Calculated properties

- GaPOS3 (P1, #1), uniaxial strain ∥ [001]: -2.4%: vdW-DF volume 22.0 Å³/atom
- Au2LaSi2 (Fmmm, #69): MS0 volume 19.1 Å³/atom; vs experiment: Au2LaSi2 (I4/mmm): volume = 19.15 Å³/atom (diffraction)
- MoTi3C2Si2 (Pmm2): r²SCAN volume 13.5 Å³/atom
- YSc3O6 (R-3, #148): r2SCAN+D3(BJ) volume 12.6 Å³/atom
- ordered NaSn0.5Ge0.5Te2 (Fmm2, #42): PET-OMat-S (machine-learned potential) volume 38.6 Å³/atom
- NbAg3S3Se (R3m, #160): PET-OMat-S (machine-learned potential) volume 28.5 Å³/atom
- Ni4Zn3Al (I4/mmm), at 7.5 GPa: HSE06 volume 11.3 Å³/atom
- ZnMnSi (I4/mmm, #139): r²SCAN volume 13.3 Å³/atom
- Sn2ScMg (P4/mmm, #123): MS-B86bl volume 22.9 Å³/atom
- Li6PO5I (F-43m): SOGGA volume 11.3 Å³/atom
- ordered NbSe1.5Te0.5 (P-6m2, #187): r2SCAN+rVV10 volume 23.6 Å³/atom
- SnFBr (C2/m), at 8 GPa: rVV10 volume 19.5 Å³/atom